A (001)-oriented slab of CeTeCl (~8 Å thick, outermost Te replaced by S) was studied in GGA-PBEsol, where its work function φ equals 4.59 eV. trigonal Cd<sub>4</sub>Se<sub>3</sub>Te (No. 156) was studied in r²SCAN, where its a equals 4.415 Å and its c lattice constant equals 28.80 Å. A bismuth dopant on a magnesium site in rocksaline MgMoN<sub>2</sub> (1 out of 8) was studied in GGA-PBEsol, where its ΔE<sub>sub</sub> equals 7.75 eV. monoclinic Hf<sub>4</sub>Nb<sub>2</sub>C<sub>3</sub>N<sub>3</sub> (No. 10) was studied in r²SCAN, where its a equals 5.574 Å, its cell length b equals 3.214 Å and its c lattice constant equals 7.828 Å. Within r²SCAN, neutral antisite ruthenium on the cobalt sublattice (next to 9 Co and 3 Ni) in trigonal RuCo<sub>2</sub>Ni (No. 156) (supercell of 36 atoms) is found to have a mean outward NN displacement Δr around the defect of 0.037 Å and a maximum host-atom displacement Δr<sub>max</sub> of 0.046 Å. Within GGA-PBEsol, N substituting for O (next to 2 Sc) in La3ScO6 (Amm2) (1 in 18) is found to have a computed electronic gap between occupied and empty levels of 0.451 eV. A germanium dopant on a nickel site (site 1 of 3) in monoclinic MgNi<sub>2</sub>O<sub>4</sub> (No. 12) (1 out of 8) was studied in PBEsol+DMFT, where its largest lasting magnetic moment of any d shell in the paramagnetic regime equals 1.826 μB and its max. d-shell μ<sub>inst</sub> equals 1.873 μB. Within LDA, a tellurium dopant on an antimony site (site 1 of 2) in monoclinic Ga<sub>7</sub>As<sub>5</sub>Sb<sub>2</sub> (No. 8) (1 out of 6) is found to have a computed electronic gap between occupied and empty levels of 0.000 eV. Within r2SCAN+rVV10, a manganese dopant on a nickel site in tetragonal Sc<sub>3</sub>Ni<sub>2</sub>Ga (No. 123) (1 out of 8) is found to have an electronic density of states near the Fermi level (within about 0.4 eV) of 0.598 states/eV per atom. Within GGA-PBEsol, In2SnBr2I2 (C2/m) (remark: without LO-TO splitting) is found to have a highest-frequency Γ mode without LO–TO splitting of 119 1/cm. A lead dopant on a tin site in a sheet of Sn<sub>2</sub>HfF<sub>8</sub> (1 out of 8) was studied in HSE (remark: doubtful), where its ionization potential (IP) equals 7.07 eV. The (10-10) surface of Ti6In2O (P-3m1) (10.2 Å film) was studied in HSE, where its electronic density of states near the Fermi level (within about 0.2 eV) equals 0.599 states/eV per atom. Within r²SCAN, a mercury dopant on a lithium site in ilmenite LN (1 out of 8) is found to have a computed width of the largest electronic gap close to E<sub>F</sub> of 3.114 eV and a computed electronic gap between occupied and empty levels of 0.289 eV. Measurements on undoped LiNbO3 (R3c) find a band gap of 4.09 eV (UV absorption edge). A sulfur dopant on a selenium site in kesterite copper zinc tin selenide (1 out of 20) was studied in HSE, where its ΔE<sub>sub</sub> equals -0.09 eV. CdZn4S2Te3 (Cm) was studied in GGA-PBEsol, where its Hill-averaged shear modulus G<sub>H</sub> equals 24.39 GPa, its VRH Young's modulus equals 63.96 GPa, its ν (Hill average) equals 0.311, its v<sub>L</sub> (polycrystal) equals 4.057 km s⁻¹ and its polycrystalline transverse sound velocity equals 2.124 km s⁻¹. Within r2SCAN-L, neutral antisite silver on the gold sublattice in hexagonal Au<sub>3</sub>Ag<sub>2</sub>Bi<sub>3</sub> (No. 193) (pure-element reservoirs, 32-atom supercell) (remark: doubtful: it includes the strain energy of another functional's geometry) is found to have a formation energy of 0.20 eV. Within r²SCAN, Cd substituting for Al in Y3Zn9Al2 (C2/m) (1 in 4) is found to have a ΔE<sub>sub</sub> of 0.40 eV. The (100) surface of ScAsS (P4/nmm) (7.3 Å film) was studied in GGA-PBEsol, where its surface energy per unit area equals 0.81 J/m². Y3CBi (P63/mmc) was studied in LDA (remark: doubtful: it includes the strain energy of another functional's geometry), where its ΔH<sub>f</sub> equals -0.63 eV/atom. TlSe-type KInS<sub>2</sub> was studied in HSE, where its volume equals 26.1 Å³ per atom. Measurements on KInS2 (C2/c) find a volume of 27.91 Å³/atom (diffraction). The (010) facet of orthorhombic Au<sub>3</sub>Sn<sub>2</sub> (No. 43) (3.5 Å thin film) was studied in TM, where its work function φ equals 4.41 eV. An antimony dopant on a tin site (next to 4 Si) in triclinic Si<sub>2</sub>GeSn (No. 1) (1 out of 8) was studied in LDA (remark: doubtful: it includes the strain energy of another functional's geometry), where its ΔE<sub>sub</sub> equals 0.22 eV. Within HSE, the (100) facet of tetragonal WRhNi<sub>6</sub> (No. 139) (7.3 Å thin film) (remark: doubtful: it includes the strain energy of another functional's geometry) is found to have a surface energy per unit area of 2.16 J/m². Within r²SCAN, neutral antisite yttrium on the gallium sublattice in hexagonal CaYPd<sub>4</sub>Ga<sub>2</sub> (No. 187) (pure-element reservoirs, 32-atom supercell) is found to have a formation energy of 0.69 eV.